Calculated properties

crystal  space group  case  theory  remark  result  measured
ZnLa2O4  Cmce  -  r2SCAN+rVV10  -  mean surface energy of the equilibrium shape 1.17 J/m²; share of the equilibrium shape on its main form of face 31 %; flatness of the equilibrium shape 1.05; elongation of the equilibrium shape 1.14; sphericity of the equilibrium shape 0.951; formation energy of a 5 nm particle -2.975 eV per atom  -
Zr3ScN4  Pm-3m  (100) face  GGA-PBEsol  -  surface energy 1.6 J/m²  -
CrSc2F9  P-3m1  -  r2SCAN meta-GGA  -  volume 15 Å³ per atom  -
In5As3Se3  Cm  neutral V_Se defect, Se-rich  r2SCANh  -  defect formation energy 2.5 eV  -
Mg2Ge2As3P  C2  interstitial Al  r2SCAN, against HSE06's band edges  -  defect's donor level, below the conduction-band bottom 0.98 eV; defect's acceptor level, above the valence-band top 1.55 eV; defect's deepest level, from the nearer band edge 0.79 eV  -
Ir3Co4  R-3m  -  r2SCAN meta-GGA  -  largest atomic moment 2.09 μB; magnetisation 0.00 T; size of the spin polarisation at Fermi level 0.00 %; lead of parallel spins over the best other order -4 meV per magnetic atom  -
ZrLi2TeO6  R3  neutral V_O defect  r2SCAN meta-GGA  -  change of the net moment by a vacancy 0.00 μB  -
SnIn2ZnSb4  I-42m  (112) face  r2SCAN+rVV10  may be polar  surface energy 0.7 J/m²  -
NiCu2SiO5  C2/m  gap: HSE06, wavelength: 589, thickness: 500  r2SCAN+U with independent particles and HSE06's gap, where absorption reaches 1 per μm  by direct transitions alone, 0.06 eV above the indirect gap  photon energy at which absorption reaches 1 per μm 3.60 eV  -
Ta4Nb3W  P4/mmm  -  r2SCAN meta-GGA  -  shear modulus 48 GPa; Young's modulus 134 GPa  -
KBaAsO4  Pnma  -  r2SCAN meta-GGA  -  calculated least direct gap 4.95 eV  -
Pd2BiTe2  P63/mmc  -  r2SCAN meta-GGA  -  bulk modulus 42 GPa  -
Sn2Hg3Ag4Se9  P1  -  r2SCAN+rVV10  -  energy of the cheapest swap of two unlike atoms 0.09 eV  -
In2MgCu2S5  C2221  -  r2SCAN meta-GGA  -  calculated band gap 0.8 eV  -
lithium zirconate  C2/m  -  HSE06 hybrid DFT  -  calculated least direct gap 5.85 eV; calculated band gap with spin-orbit coupling 5.78 eV  Li2ZrO3 (C2/c): smallest direct gap = 5.5 eV (powder, UV-vis diffuse reflectance)
FeCrSb4  P2/m  -  r2SCAN meta-GGA  -  density 7.48 g/cm³; energy above competing phases 70 meV/atom; cohesive energy 3.03 eV/atom; states at Fermi level 0.53 per eV per atom  -
Ag2SeCl6  R-3  -  HSE06 hybrid DFT  -  calculated band gap 3.3 eV  -
Sc5C2Cl9  P-1  -  r2SCAN meta-GGA  -  shear modulus 16 GPa; Young's modulus 42 GPa  -
digallium pentatelluride  I4/m  neutral V_Ga defect  r2SCAN+rVV10  -  change of the net moment by a vacancy 0.88 μB  -
Zr5Sn3P  P63/mcm  (11-20) surface  r2SCAN meta-GGA  -  surface energy 1.7 J/m²  -
geikielite (magnesium titanate)  R-3  -  HSE06 hybrid DFT  -  complexity factor of the electrons in HSE06 7.6; electron mass in HSE06, in the lightest direction 3.32 mₑ; electron mass in HSE06, in the heaviest direction 9.90 mₑ; least vertical distance from the electrons' band to the next, near its edge, in HSE06 0.02 eV; assured complexity factor of the electrons in HSE06 7.6; assured density-of-states mass of the electrons in HSE06 13.61 mₑ  -
ZnMg2S3  Cmc21  -  a hybrid's calculation of manganese's light (HSE06 ΔSCF on r2SCAN+U's structure, scaled to measurement)  -  energy of Mn²⁺'s emission 2.212 eV  -
ZrBaN2  P4/nmm  -  HSE06 hybrid DFT  -  complexity factor of the holes in HSE06 1.6; hole mass in HSE06, in the lightest direction 0.46 mₑ; hole mass in HSE06, in the heaviest direction 3.68 mₑ; least vertical distance from the holes' band to the next, near its edge, in HSE06 0.00 eV; assured complexity factor of the holes in HSE06 1.6; assured density-of-states mass of the holes in HSE06 0.88 mₑ  -
ZrMgLi  P-3m1  -  r2SCAN meta-GGA  -  energy of formation 0.0 eV per atom  -
TiK2Te3O12  R-3m  -  r2SCAN meta-GGA  -  net moment 0.0 μB per atom  -
Ga2Mg2S5  P-3m1  -  r2SCAN+rVV10  -  energy of formation -1.2 eV per atom  -
Al8HfC7  R-3m  -  the study of doping limits (r2SCAN, against HSE06's band edges)  -  n-type doping limit below the conduction-band bottom -1.27 eV; p-type doping limit above the valence-band top 0.15 eV  -
MoSr2O5  Pnma  -  r2SCAN+rVV10  -  volume 13 Å³ per atom  -
AgCu4Ca  Cmmm  -  r2SCAN meta-GGA  -  calculated band gap 0.0 eV  -
ZrNbO4F  P2221  -  r2SCANh  -  energy of formation -3.4 eV per atom  -
In4Sb2S9  P21/m  (001) face  r2SCAN+rVV10  -  surface energy 0.4 J/m²  -
K3As2Te4  P21/c  -  r2SCAN meta-GGA  -  density 3.65 g/cm³; energy above competing phases 36 meV/atom; cohesive energy 2.61 eV/atom  -